Simulation summary

monoclinic GdS₂ (space group P2₁/c) by DFT-r2SCAN (remark: without scattering by spins) -> lattice thermal conductivity κ_a at 300 K from r2SCAN BTE calculations 2.68 W/(m·K), lattice thermal conductivity along the b axis at 300 K (BTE, r2SCAN) 3.01 W/(m·K), c-axis κ_lat at 300 K from first-principles Boltzmann transport (r²SCAN) 2.84 W/(m·K), isotope-pure κ_ph at T = 300 K, averaged over directions (BTE, r2SCAN) 2.86 W/(m·K), r2SCAN Boltzmann-transport lattice thermal conductivity κ_l along the best-conducting direction at 300 K 3.01 W/(m·K)
CdSnAsP (space group I212121), (001) surface by DFT-r2SCAN (remark: may be polar) -> surface energy per unit area 0.98 J/m²
triclinic Fe₃Ga₂(PO₄)₄ (space group P1̄), temperature: 300 by r²SCAN+U (remark: without scattering by spins) -> lattice thermal conductivity along the most conductive direction at 300 K (BTE, r2SCAN+U) 3.22 W/(m·K), r2SCAN+U BTE mean phonon thermal conductivity at 300 K neglecting phonon-isotope scattering 2.56 W/(m·K), κ_ph,a (300 K, r2SCAN+U BTE) 2.19 W/(m·K), κ_lat,b (300 K, BTE, r²SCAN+U) 2.83 W/(m·K), κ_L along c at 300 K (r2SCAN+U, phonon BTE) 2.35 W/(m·K)
trigonal Ba₂TeBr₂ (space group P3̄m1) by DFT-HSE06 -> calculated bandgap 3.68 eV
tetragonal Zr₄MoN₄ (space group I4/m) by DFT-r2SCAN -> shear modulus μ 143 GPa, E 358 GPa
Ga2Ge2O7 (space group P21/c) by DFT-r2SCAN -> density 5.02 g/cc, energy relative to competing phases 56 meV atom⁻¹, atomization energy per atom 4.91 eV/atom
trigonal In₂Te (space group P3̄m1) by DFT-r2SCAN -> K_0 27 GPa
tetragonal ScHfTi₂Sb₂ (space group I4mm) by DFT-r2SCAN -> density 7.56 g/cc, energy relative to competing phases 7 meV atom⁻¹, atomization energy per atom 4.84 eV/atom, electronic DOS g(E_F) 0.46 per eV per atom
MgO (space group F-43m), (110) surface by DFT-r2SCAN -> IP 5.75 eV; vs experiment: MgO (Fm-3m): ionisation energy = 6.7 eV (MIES)
Ce2OS2 (space group P21/c) by DFT-r2SCAN -> net magnetic moment μ 0.40 μB/atom
Zn3In2Te6 (space group C2), (101) surface by r²SCAN+rVV10 -> surface energy per unit area 0.47 J/m²
MgHgTe2 (space group R3m) by derived from AMSET without the carriers' screening of phonons (r²SCAN's bands fitted to HSE06's, with spin-orbit coupling), and from the phonons' Boltzmann equation (r²SCAN+rVV10) -> p-type zT_max at 600 K with κ_lat extrapolated from 300 K 0.463
La3BeCrS7 (space group P63) by DFT-r2SCAN -> phonon mean free path at which the normalized cumulative κ_L reaches 0.5 (BTE with r2SCAN, T = 300 K) 54.8 nm, proportion of heat-carrying phonon scattering due to four-phonon interactions in an r2SCAN BTE calculation at 300 K 4.0 %
tetragonal NaGeBO₄ (space group I4̄) by DFT-HSE06 -> calculated E_g (direct) 6.89 eV, calculated energy gap including spin-orbit interaction 6.53 eV
tetragonal Ca₂HoZn₃ (space group P4/mmm), spin-orbit: if heavy by DFT-r2SCAN -> ρ_ph(300 K) along the best-conducting direction (r2SCAN, SOC-corrected where applicable) 24.78 uOhm cm, r2SCAN electrical resistivity anisotropy ratio (max/min, including any SOC correction) 1.22, phonon-limited resistivity at 77 K from the Ziman formula (r2SCAN, including any spin-orbit correction) 5.41 uOhm cm, temperature coefficient of the phonon-limited resistivity at 300 K (r2SCAN, with any spin-orbit correction) 0.346 % per K, electron Drude lifetime τ_D at T = 300 K from r2SCAN, with spin–orbit correction if any 7.9 fs, bare plasma frequency from the r2SCAN functional, after any correction for spin-orbit effects 4.84 eV
trigonal Mg₂VO₃ (space group P3̄m1) by Meep, on r²SCAN+U with the gap of HSE06 -> wire-grid polarization extinction ratio (PER) at 193 nm 2.2 dB, TM transmittance of the wire grid at 193 nm 84 %
trigonal ZrSnSe₄ (space group P3̄m1) by rev-vdW-DF2 -> E_f -0.85 eV/atom
trigonal Co₄Ta₂O₉ (space group P3̄c1) by r²SCAN+U+rVV10 -> shear modulus μ 61 GPa, E 164 GPa
orthorhombic Zn₂TaN₃ (space group Cmc2₁) by r²SCAN+rVV10 -> E_f -0.72 eV/atom
AgAlO2 (space group P63/mmc) by DFT-r2SCAN -> net magnetic moment μ 0.00 μB/atom
tetragonal Er₂FeGa₈ (space group P4/mmm) by DFT-r2SCAN -> density 8.14 g/cc, energy relative to competing phases 9 meV atom⁻¹, electronic DOS g(E_F) 0.32 per eV per atom
hexagonal Sc₃InN₂ (space group P6₃/mmc), temperature: 300, mass of: In, mass: 45.0 by Boltzmann equation in r²SCAN, with In's mass set to 45 (remark: without scattering by electrons; metallic, and in good metals electrons carry most of the heat; the lattice part leaves out scattering by electrons, so may be too high) -> κ_L along b at 300 K (r2SCAN, phonon BTE, modified mass for one element) 19.38 W/(m·K), phonon thermal conductivity in the c direction at 300 K from the BTE with r2SCAN force constants and one element assigned a different mass 7.11 W/(m·K)
trigonal W₂SeS₃ (space group P3m1) by Boltzmann equation in r²SCAN+rVV10 -> Wigner coherence term as a fraction of the total lattice thermal conductivity at 300 K (r2SCAN, Boltzmann transport) 0.03 %, ratio of maximum to minimum directional lattice thermal conductivity at 300 K from the Boltzmann transport equation with the r2SCAN functional 74.30, smallest principal value of the lattice thermal conductivity tensor at 300 K from r²SCAN with van der Waals interactions 1.75 W/(m·K), mean relative phonon linewidth at 300 K (dispersion-corrected r2SCAN) 0.2 %, average lattice thermal conductivity at 300 K from the Boltzmann transport equation with r2SCAN 87.31 W/(m·K)
CuAl3As2Se2 (space group P-4m2) by strained cells' stresses (r²SCAN) -> longitudinal modulus C_L as entered in AMSET 123 GPa
rhombohedral HoAu₃Al₇(101̄1) (space group R3̄c) by DFT-PBEsol -> surface energy per unit area 1.42 J/m²
cubic LiCu₄FeO₈ (space group F4̄3m) by r²SCAN+U -> net magnetic moment μ 0.21 μB/atom
Fe3Ga4 (space group C2/m) by DFT-r2SCAN -> net magnetic moment μ 0.00 μB/atom; vs experiment: net moment = 0.643 μB/atom (at a low temperature, from the saturation magnetisation, on a single crystal)
monoclinic Bi₅Ir₂O₁₂ (space group C2/m) by DFT-r2SCAN -> K_0 121 GPa
cubic BiPtTe (space group P2₁3) by r²SCAN+rVV10 -> density 11.76 g/cc, energy relative to competing phases -14 meV atom⁻¹, atomization energy per atom 4.05 eV/atom, electronic DOS g(E_F) 0.47 per eV per atom; vs experiment: BiPtTe (maslovite, Pa-3): density = 11.81 g/cm³
As4S10 (space group R3c) by DFT-r2SCAN -> E_f 0.11 eV/atom; vs experiment: As2S5 (phase not stated): formation enthalpy = -35 kcal/mol (298 K)
Ba2In2Sb3 (space group C2/m) by DFT-r2SCAN -> K_0 31 GPa
cubic Mg₃NiO₄ (space group Pm3̄m) by r²SCAN+DMFT at 600 K with no U on the anions -> photon energy at α = 5 × 10⁴ cm⁻¹ for an insulator in DMFT 4.7 eV, DMFT solar absorptance of an insulating film 200 nm thick 0.00 %, optical absorption coefficient α at λ = 633 nm (DMFT) 0.0 per μm, DMFT reflectance at 633 nm 9 %, energy gap of the paramagnetic state in the DFT+DMFT calculation of optical properties 3.5 eV